Simulation summary

Calculations on BiCoO2S in Pmm2 (under 1.5 GPa) with optB88-vdW yield a volume per atom of 14.8 A^3/atom.
With SevenNet-0 (machine-learned potential), we obtain for SrAl2ZrO6 in P4/mmm (at 3 GPa) a volume per atom of 10.2 A^3/atom.
Calculations on Pb2OFCl in Cmme (ε_biax = +0.8% in the (001) plane) with MACE-MPA-0 (machine-learned potential) yield a volume per atom of 22.6 A^3/atom. Experiment gives unstrained Pb2OFCl (Cmme) a volume of 20.55 Å³/atom (diffraction).
With rev-vdW-DF2, we obtain for ScGe2SbS5 in P3m1 a volume per atom of 21.4 A^3/atom.
Calculations on ordered Mg0.5Zn0.5O in R3m (under 4 GPa) with PET-MAD-S 1.6+D3(BJ) (machine-learned potential) yield a volume per atom of 11.4 A^3/atom.
Calculations on orthorhombic BaTiO3 with DFT-PBEsol yield a volume per atom of 12.7 A^3/atom. In experiments on it, the volume is 12.87 Å³/atom (diffraction).
Calculations on KVOSe in Pmm2 with SevenNet-0 (machine-learned potential) (remark: doubtful: it relaxed to a cell whose proportions differ from the given one's by over 8%) yield a volume per atom of 23.5 A^3/atom.
Calculations on Ge7Si5 in R3 with GFN1-xTB (tight binding) yield a volume per atom of 23.3 A^3/atom.
Calculations on TaNbO5 in P21/m (under 8 GPa) with DFT (LDA) yield a volume per atom of 13.1 A^3/atom.
With GFN1-xTB (tight binding), we obtain for ordered W0.25Mo0.75S2 in P-6m2 (remark: doubtful: it relaxed to a cell whose proportions differ from the given one's by over 8%) a volume per atom of 17.6 A^3/atom.
Calculations on ordered In0.75Ga0.25P0.25Sb0.5As0.25 in Pmm2 (-3% [001] uniaxial strain) with PET-OMat-S (machine-learned potential) yield a volume per atom of 30.3 A^3/atom.
With DFT-PBE, we obtain for Y2Fe5Co12 in R-3m a volume per atom of 12.9 A^3/atom.
Calculations on Cd6S3Se2Te in P31m with DFT-PBE yield a volume per atom of 28.9 A^3/atom.
Calculations on CuAu-ordered In0.5Ga0.5Sb with PET-OMat-S (machine-learned potential) yield a volume per atom of 33.2 A^3/atom.
Calculations on ScAgGe in P-62m with vdW-DF-C09 yield a volume per atom of 18.1 A^3/atom.
Calculations on Mg2AsTe2 in P63/mmc (under 6 GPa) with TPSS yield a volume per atom of 22.9 A^3/atom.
Calculations on HfTa2WC4 in R3m (ε_biax = -2% in the (0001) plane) with DFT (r2SCAN) yield a volume per atom of 10.9 A^3/atom.
Calculations on hexagonal-diamond Ge (+2% [11-20] uniaxial strain) with rev-vdW-DF2 yield a volume per atom of 24.5 A^3/atom. Experiment gives unstrained Ge (Fd-3m) a volume of 22.64 Å³/atom (298 K, diffraction).
Calculations on NaTl-type LiCd with DFT (LDA) yield a volume per atom of 16.9 A^3/atom.
With DFT-PBE, we obtain for LiCuBi2S6 in R3 a volume per atom of 22.7 A^3/atom.
With SCAN, we obtain for galena (PbS) (+3.6% [111] uniaxial strain) a volume per atom of 26.7 A^3/atom. Measurements on unstrained PbS (Fm-3m) find a volume of 26.06 Å³/atom (250 K, diffraction).
Calculations on Mg2Cr2MnO8 in Pmn21 with PBE+U yield a volume per atom of 10.7 A^3/atom.
With DFT-PBEsol, we obtain for wurtzite ZnO a volume per atom of 11.8 A^3/atom. Measurements on it find a volume of 11.90 Å³/atom (298 K, diffraction).
With PBE+U, we obtain for Rb2V2Al2O7 in P1 a volume per atom of 19.9 A^3/atom.
With PET-OMAD-S (machine-learned potential), we obtain for Ru4Ir3 in P3m1 (under 12 GPa) a volume per atom of 13.2 A^3/atom.
Calculations on tetrataenite (NiFe) (+0.8% [001] uniaxial strain) with DFT-PBE yield a volume per atom of 11.4 A^3/atom. Experimentally, unstrained NiFe (P4/mmm) has a volume of 11.49 Å³/atom (diffraction).
Calculations on 4H-Au with PET-MAD-S 1.6 (machine-learned potential) yield a volume per atom of 17.8 A^3/atom. When Au (Fm-3m) is measured, the volume is 16.88 Å³/atom (293 K, diffraction).
Calculations on CsPbCl3 in I4/mcm with PET-MAD-S 1.6 (machine-learned potential) yield a volume per atom of 35.6 A^3/atom. Experiment gives CsPbCl3 (Pm-3m) a volume of 35.22 Å³/atom (diffraction).
With PET-OMAD-S (machine-learned potential), we obtain for In4BP5 in Cm a volume per atom of 22.0 A^3/atom.
Calculations on ordered Mg0.5Zn0.5GeO3 in R3 with MACE-MPA-0 (machine-learned potential) yield a volume per atom of 10.2 A^3/atom.
With DFT-PBE, we obtain for InSe in P63mc a volume per atom of 33.4 A^3/atom.
Calculations on Na2Zn2CSe in P4mm (+1.2% [001] uniaxial strain) with PET-OMat-S (machine-learned potential) yield a volume per atom of 18.6 A^3/atom.